First-principles data

Compound & Space group & System & Functional & Remark & Result & measured \\
\hline
hafnium titanium vanadium nitride Hf2Ti2VN5 & I4mm & - & PET-OMat-S (machine-learned potential) & - & ΔH_f -1.62 eV atom⁻¹ & - \\
TiAl3-type Ga3Ta & - & - & PET-MAD-S 1.6 (machine-learned potential) & - & ΔH_f -0.21 eV atom⁻¹ & - \\
bismuth chloride BiCl3 & P-31m & - & PBE+D3(BJ) & - & density 4.191 g/cm3; mean nearest-neighbour (NN) spacing 2.741 Å; unit-cell parameter a 6.927 Å; c 6.014 Å; average distance from the Cl site to its 2 nearest neighbors 2.741 Å & BiCl3 (Pna21): density 4.75 g/cm³ (printed as specific gravity) \\
ordered Sn2Si0.5Ge0.5P4 & Pm & - & r2SCAN meta-GGA & - & V/N 25.8 Å3/atom & - \\
GaAlP2 & P3m1 & - & SevenNet-l3i5+D3(BJ) (machine-learned potential) & - & V/N 20.2 Å3/atom & - \\
Co2ZnGe & Fm-3m & - & DFT (PBE) & - & computed band gap 0.00 eV & - \\
zirconium tungsten selenide ZrWSe4 & P4/mmm & - & DFT (PBE) & doubtful: it includes the strain energy of another functional's geometry & ΔH_f -0.32 eV atom⁻¹ & - \\
orthorhombic GeS & Pnma & (100) in-plane biaxial strain of -0.5% & rev-vdW-DF2 & - & V/N 20.6 Å3/atom & unstrained GeS (Pnma): volume 20.48 Å³/atom (diffraction) \\